DFT results

Crystal; Symmetry; Case; Method; Remark; Result; experiment
Y3Ge6N11; P4bm, tetragonal; +1.5% biaxial strain in the (001) plane, other dimensions held; PET-OMAD-S+D3(BJ) (machine-learned potential); -; "energy relative to the unstrained cell 3.183 meV/atom; mean in-plane stress, positive in tension 2.684 GPa"; -
AlV2O4; Fd-3m; started as Fd-3m; r²SCAN+rVV10; -; volume 10.1 Å³/atom; volume 9.82 Å³/atom (diffraction)
chalcopyrite ZnSiAs2; -; -; WC; -; "shear modulus (Hill average) 44.12 GPa; Young's modulus (Hill average) 112.5 GPa; elastic constant C11 125.3 GPa; elastic constant C12 63.79 GPa; elastic constant C13 63.25 GPa"; -
MnFe2Co2Ni7; Pmmm, orthorhombic; -; MEAM (force field); -; volume 11.3 Å³/atom; -
HfPtS4; P2/m, monoclinic; -3.6% biaxial strain in the (100) plane; HSE06@PBE; -; calculated band gap 1.04 eV; -
Li4CaZnSn2; R-3m; -; vdW-DF-cx; -; formation energy -0.38 eV/atom; -
MnPb; P213, cubic; -; DFT (LDA); -; "density of states within about 0.2 eV of the Fermi level 0.943 states/eV per atom; spin polarisation near the Fermi level -42.90 %; largest spin moment on one atom 3.701 μB"; -
Cu3In2GaSe6; P-4m2; -; SevenNet-0 (machine-learned potential); -; formation energy -0.46 eV/atom; -
GeSi5N8; I-4, tetragonal; +1.5% biaxial strain in the (100) plane; HSE06@PBE; -; calculated smallest direct gap 5.275 eV; -
Ni3Au; Imm2, orthorhombic; +0.5% biaxial strain in the (010) plane; DFT-PBEsol; -; "longest distance from Au to its first shell of neighbours 2.680 Å; strain normal to the (010) plane -0.405 %"; -
Sc4O3S3; P2/m; -; DFT-r2SCAN; -; volume 15.7 Å³/atom; -
Ag3SBr; R32, rhombohedral; -; DFT-PBEsol; -; volume 21.9 Å³/atom; -
ZrS2; P-3m1, trigonal; -; B3LYP; -; calculated band gap 1.79 eV; band gap 1.68 eV (1T octahedral layered)
α-WSi2; -; -2.4% uniaxial strain along [110]; DFT-PBEsol; -; "density of states within about 0.2 eV of the Fermi level 0.089 states/eV per atom; energy relative to the unstrained cell 12.06 meV/atom; uniaxial stress, positive in tension -12.26 GPa"; -
InAlO3; Cm, monoclinic; +0.8% biaxial strain in the (010) plane; HSE06@PBE; -; calculated smallest direct gap 3.643 eV; -
Fe7Co5Ni2; Cmmm, orthorhombic; -; PET-OMat-S (machine-learned potential); -; formation energy -0.02 eV/atom; -
In2B4N3Sb3; P3m1, trigonal; -; rVV10; -; density of states within about 0.4 eV of the Fermi level 0.213 states/eV per atom; -
FeAlN2O8; C2, monoclinic; -; B3LYP; -; largest spin moment on one atom 4.091 μB; -
Ta3Mo2CrN6; P3m1; -; MACE-MPA-0 (machine-learned potential); without LO-TO splitting; highest zone-center phonon 534 cm-1; -
YSc; P-6m2, hexagonal; -1.2% biaxial strain in the (0001) plane; DFT-PBEsol; -; strain normal to the (0001) plane 0.710 %; -
CaSrZr2O6; P4/mmm, tetragonal; at 3 GPa; HSE06@PBE; -; calculated band gap 5.22 eV; -
demicheleite-(Br) (BiSBr); Pnma; -; PBE+D3(BJ); -; volume 26.8 Å³/atom; volume 26.00 Å³/atom (diffraction)
BaSrNBr; R3m, rhombohedral; +1.2% uniaxial strain along [0001]; HSE06@PBE; -; calculated smallest direct gap 2.641 eV; -
La2ScGaO6; Fm-3m, cubic; at 5 GPa; vdW-DF-C09; -; calculated smallest direct gap 3.176 eV; -